We ran HSEsol on Ag8In7TcTe8Se8 in C2 and found that its volume per atom is 29.4 Å³/atom.
When InTi3N2 (10-10) in P6_3/mmc is calculated with r²SCAN, the adsorption energy E_ads of F at the r2SCAN level is -1.978 eV.
Measurements on ZrC (Fm-3m) find a shear modulus of 170 GPa (single crystal) and a Young's modulus of 410 GPa (cubic). When rock-salt ZrC in Fm-3m is calculated with PBEsol, the modulus of elasticity in shear is 171 GPa and the Young's modulus is 413 GPa.
Experiment gives MnNb4S8 (P63/mmc) a saturation moment per atom of 0.3231 μB (2H-NbS2 intercalate with 2a x 2a Mn superstructure, single crystal, 2 K, SQUID-VSM magnetometry). Experiment gives Mn0.25NbS2 (alloy) an ordered moment of 3.4 μB (for Mn, 4.2 K). When MnNb4S8 in P6_3/mmc is calculated with r²SCAN, the maximum local magnetic moment is 4.08 μ_B, the magnetisation μ0M is 0.18 T, the magnitude of the spin polarization at the Fermi level is 31 % and the energy advantage of parallel spin alignment over the best alternative arrangement is 18 meV per magnetic atom.
We ran r2SCAN+rVV10 on a neutral Ag vacancy in AgZnGaSe3 in C2221 (Ag-rich) and found that its formation energy E_f is 0.66 eV.
When La7Ta3W4O30 in R3 is calculated with HSE06, the volume per atom is 13.3 Å³/atom.
When the (001) surface of Sc2NbN3 in I4/mmm is calculated with r²SCAN (remark: on (001), N next to Sc, H to N), the final-state energy for NH3 dissociation onto adjacent sites (r2SCAN) is 0.00 eV.
When YCu6Al6 (1 0 3) in Immm is calculated with r²SCAN, the γ_surf is 1.73 J m-2.
We ran r2SCAN+rVV10 on HoCuTeS in P3m1 (remark: 4f moments left out) and found that its net magnetic moment μ is 0.00 Bohr magnetons per atom.
We ran r²SCAN on ErInTe2 in R-3m and found that its bulk elastic modulus is 33 GPa.
When an isolated W solute atom in C49 TiSi2 in Cmcm is calculated with r²SCAN, the ΔH_sol(W) is 0.28 eV, the heat of solution of tungsten at its solubility limit is 1.22 eV and the change in supercell volume due to one W atom is -1.5 Å³.
We ran r²SCAN on the (10-1) surface of Na2ZrS3 in C2/m and found that its ionisation energy is 5.54 eV.
When Zr2Cr4Si5 (Ibam) is measured, the volume is 13.99 Å³/atom (diffraction). When Zr2Cr4Si5 in Ibam (no spin) is calculated with r²SCAN, the volume per atom is 13.6 Å³/atom.
When Gd3AsS2 in P-3m1 is calculated with r²SCAN, the net magnetic moment μ is 0.00 Bohr magnetons per atom.
We ran r²SCAN on paraelectric SrBi2Ta2O9 (1 0 5) in I4/mmm and found that its γ_surf is 0.97 J m-2.
When NaInGeSe4 in P2_1/c is calculated with a fit to the RPA's screening (on r2SCAN's bands), the range-separation parameter is 1.12 Å⁻¹.
When YPd3Ga2 in P6/mmm is calculated with r²SCAN, the volume per atom is 17.5 Å³/atom.
We ran HSE06 on ordered GeTe0.5Se0.5 in R-3m and found that its calculated smallest valence-to-conduction band separation at the same k-point is 0.48 eV and its calculated Eg (with SOC) is 0.36 eV.
We ran r²SCAN on AgCuS in Cmcm and found that its optical dielectric constant calculated with r2SCAN is 9.98.
We ran r2SCAN+rVV10 on Ge2Te2Se in Cmc2_1 and found that its calculated density is 6.09 g/cm³, its E_hull (compound itself excluded from the hull) is 79 meV/atom, its E_coh is 3.22 eV per atom and its DOS at EF is 0.45 per eV per atom.
When Pr2NiZn in Amm2 is calculated with r²SCAN, the calculated density is 6.88 g/cm³, the E_hull (compound itself excluded from the hull) is 31 meV/atom and the DOS at EF is 0.87 per eV per atom.
When Ba4Mn3O10 in Cmce is calculated with r2SCAN+U, the calculated density is 6.08 g/cm³ and the E_hull (compound itself excluded from the hull) is -10 meV/atom.
When Li2Zn3Ge6O16 in P2_1 is calculated with r²SCAN, the calculated density is 5.43 g/cm³, the E_hull (compound itself excluded from the hull) is 5 meV/atom and the E_coh is 4.70 eV per atom.
We ran r²SCAN on Na2ZnNb(PO4)3 (0 1 0) in Cc and found that its γ_surf is 0.91 J m-2.
When Sr5Sn2P6 in Pbam is calculated with r²SCAN, the net magnetic moment μ is 0.00 Bohr magnetons per atom.
We ran r²SCAN on Ti3Ru4Si in R-3m and found that its net magnetic moment μ is 0.00 Bohr magnetons per atom.
We ran r2SCANh on La24BiGa7O48 in Cm and found that its volume per atom is 15.9 Å³/atom.
We ran HSE06 on LaErO3 in Pnma (remark: 4f levels left out) and found that its calculated Eg is 6.40 eV.
We ran r²SCAN on Sc5Ru3 (11-22) in P6_3/mcm and found that its γ_surf is 1.38 J m-2.
When Sc7Sb2Te2 (0 1 0) in Imm2 is calculated with BEEF-vdW, on RPBE's structures, the E_ads(O) from BEEF-vdW is -3.79 eV.
We ran r²SCAN on AgSbS (1 0 0) in Pnma and found that its ionisation energy is 4.84 eV.
We ran HSE06 with spin-orbit coupling where it matters, at 300 K on AgCu2PS4 in Pmn21 and found that its HSE06 hole DOS mass is 0.74 m_0.